Q: What does PBE give for HfTi2VS8 (Pmmm)?
A: The crystal density is 3.968 g/cc, the average nearest-neighbour interatomic distance is 2.397 Å, the lattice parameter a is 3.462 Å, the b lattice parameter is 8.363 Å, the lattice parameter c is 8.408 Å and the average distance from the S site to its 3 nearest neighbors is 2.443 Å.

Q: What does PBE+D3(BJ) give for InNbP2I2 (P2/m, monoclinic) (pressurized to 1.5 GPa)?
A: The D(E) averaged from about 0.2 eV below to about 0.2 eV above EF is 0.512 states/eV per atom.

Q: What does MACE-MPA-0 (machine-learned potential) give for Hg2TeS (R-3m)?
A: The average volume per atom is 25.8 Å^3/atom.

Q: What does PBEsol give for Al8AsP3Sb4 (R3m, rhombohedral) (pressurized to 1.5 GPa)?
A: The average volume per atom is 24.4 Å^3/atom.

Task: estimate the r2SCAN result for HfZr5N6 (C2/m, monoclinic).
Answer: formation energy per atom -1.99 eV per atom

Task: estimate the SevenNet-0 (machine-learned potential) result for InAlO3 (R3c, rhombohedral) (under uniaxial strain of +1% in the [1-100] direction).
Answer: strain energy 0.784 meV atom⁻¹ and stress along the uniaxial loading direction (positive for tension) 2.364 GPa

Q: What does PBEsol give for Pb2TiSnO6 (I4mm)?
A: The lattice parameter a is 5.652 Å, the lattice parameter c is 8.083 Å, the crystal density is 8.706 g/cc and the average nearest-neighbour interatomic distance is 2.073 Å.

Q: What does MACE-MPA-0 (machine-learned potential) give for Li5SbO (F-43m, cubic)?
A: The lowest q = 0 optical phonon frequency ν_opt (minus sign if imaginary) is -50.71 cm⁻¹.

Task: estimate the PET-OMat-S (machine-learned potential) result for HfV3O8 (Pm, monoclinic).
Answer: GH 22.66 GPa, polycrystalline Young's modulus (Hill) 59.35 GPa, νH 0.309, polycrystalline longitudinal sound velocity 4.765 km s⁻¹, polycrystalline transverse sound velocity 2.503 km s⁻¹ and Debye temperature from elastic constants 320.5 K

Q: What does PBE give for ScCu2GaO4 (P2/m)?
A: The average volume per atom is 12.3 Å^3/atom.

Q: What does MACE-MPA-0+D3(BJ) (machine-learned potential) give for γ-GaSe (R3m, rhombohedral) (+0.75% isotropic strain within the (0001) plane)?
A: The lowest q = 0 optical phonon frequency ν_opt (minus sign if imaginary) is 57.57 cm⁻¹.

Task: estimate the MACE-MPA-0 (machine-learned potential) result for HfSiO4 (P21, monoclinic).
Answer: average volume per atom 20.4 Å^3/atom
Experimentally, HfSiO4 (I41/amd) has a volume of 10.73 Å³/atom (diffraction).

Q: What does PET-OMat-S (machine-learned potential) give for FeCo2NiB4 (Amm2) (+2.4% uniaxial strain along [001], other dimensions held)?
A: The strain energy is 6.648 meV atom⁻¹ and the stress along the uniaxial loading direction (positive for tension) is 10.83 GPa.

Q: What does PBEsol give for YBiV2O8 (I-4m2, tetragonal) (-1.5% isotropic strain within the (110) plane)?
A: The lattice parameter a is 7.234 Å, the lattice parameter c is 6.233 Å, the crystal density is 5.378 g/cc, the average nearest-neighbour interatomic distance is 1.816 Å, the shortest bond length from V to its first coordination sphere is 1.708 Å and the largest V–ligand distance in the first coordination shell is 1.714 Å.

Q: What does PBE0@PBE give for YTeCl (P63mc, hexagonal)?
A: The computed direct band gap is 3.684 eV.

Task: estimate the LAK result for PbCaFeTaO6 (F-43m, cubic) (pressurized to 9 GPa).
Answer: D(E) averaged from about 0.2 eV below to about 0.2 eV above EF 0.534 states/eV per atom, spin polarisation in the vicinity of the Fermi level -37.65 % and largest atomic spin magnetic moment 2.215 μB